Computed values

Q: What does DFT-r2SCAN give for ZrTi5Mn4 in P4/mmm?
A: The volume is 14.9 Å^3/atom.

Task: estimate the r2SCAN+rVV10 result for YAuGeTe₃ in P2₁/m.
Answer: volume 29.1 Å^3/atom

Q: What does DFT-r2SCAN give for PtAgAu2 in Cm?
A: The volume is 16.8 Å^3/atom.

Q: What does DFT-r2SCAN give for Ca₃Au₇Si₄ in C2/m?
A: The volume is 19.1 Å^3/atom.

In experiments on CoGa (Pm-3m), the volume is 11.92 Å³/atom (diffraction).
Task: estimate the DFT-r2SCAN result for CoGa in C2/m.
Answer: volume 11.9 Å^3/atom

Task: estimate the DFT-r2SCAN result for Zr3Cu4Zn4 in Immm.
Answer: volume 15.4 Å^3/atom

Task: estimate the r2SCAN+rVV10 result for CuClF2 in P-1.
Answer: volume 16.2 Å^3/atom

Task: estimate the DFT-r2SCAN result for MgIn₃Sn in P2₁/c.
Answer: volume 25.6 Å^3/atom

Q: What does DFT-r2SCAN give for LiBaErS₃ in Cmcm?
A: The volume is 23.3 Å^3/atom.

Task: estimate the r2SCAN+rVV10 result for Rb3CePm2S6 in C2/m.
Answer: volume 28.9 Å^3/atom

Q: What does DFT-r2SCAN give for ScPaTiO6 in P-31c?
A: The volume is 12.4 Å^3/atom.

Task: estimate the r2SCAN+rVV10 result for BaCd₂SbAs in P3m1.
Answer: volume 29.7 Å^3/atom

Task: estimate the r2SCAN+rVV10 result for AgTeSeCl in P2₁/c.
Answer: volume 27.0 Å^3/atom

Q: What does DFT-r2SCAN give for ScTi2AuN in P4/mmm?
A: The volume is 14.8 Å^3/atom.

Task: estimate the DFT-r2SCAN result for Hf₂Be₁₇ in R3̄m.
Answer: volume 9.2 Å^3/atom

Q: What does DFT-r2SCAN give for FePd6Pt2 in P42/mnm?
A: The volume is 14.8 Å^3/atom.

Task: estimate the r2SCAN+U result for K₂GaPuBr₆ in P2₁/c.
Answer: volume 35.4 Å^3/atom

Q: What does DFT-r2SCAN give for MgPt₆Ge in P4/mmm?
A: The volume is 15.1 Å^3/atom.

Q: What does DFT-r2SCAN give for Ba₈MgZn₂ in C2/m?
A: The volume is 47.1 Å^3/atom.

Task: estimate the DFT-r2SCAN result for NdOsSi₃ in I4mm.
Answer: volume 17.9 Å^3/atom

Q: What does r2SCAN+rVV10 give for C9H12N4O in P21?
A: The volume is 8.8 Å^3/atom.

Task: estimate the DFT-r2SCAN result for Hf12In3Bi in P4/mmm.
Answer: volume 21.7 Å^3/atom

Task: estimate the r2SCAN+U+rVV10 result for Cs₆Fe₃Br₁₄ in P1.
Answer: volume 38.9 Å^3/atom

Task: estimate the DFT-r2SCAN result for Ba₂Sr₃Mg₂ in Cmmm.
Answer: volume 48.6 Å^3/atom

Task: estimate the DFT-r2SCAN result for Sr₂CaGe₂N₂ in P2₁/m.
Answer: volume 21.3 Å^3/atom

Q: What does DFT-r2SCAN give for Sc₆GeSe₂S₃ in C2/m?
A: The volume is 19.1 Å^3/atom.

Q: What does r2SCAN+rVV10 give for C₁₃H₁₂N₂O₄ in P2₁?
A: The volume is 9.1 Å^3/atom.

Q: What does DFT-r2SCAN give for Pd₆Au₂Sn in P4₂/mnm?
A: The volume is 16.0 Å^3/atom.

Q: What does DFT-r2SCAN give for Ca₂PdAu₃ in Pmm2?
A: The volume is 22.1 Å^3/atom.

Task: estimate the DFT-r2SCAN result for Mg₁₄TiCu in P6̄m2.
Answer: volume 21.1 Å^3/atom

Q: What does DFT-r2SCAN give for Fr₂NaMgF₆ in Fm3̄m?
A: The volume is 16.8 Å^3/atom.

Task: estimate the r2SCAN+U+rVV10 result for TlVAsI₆ in P312.
Answer: volume 38.6 Å^3/atom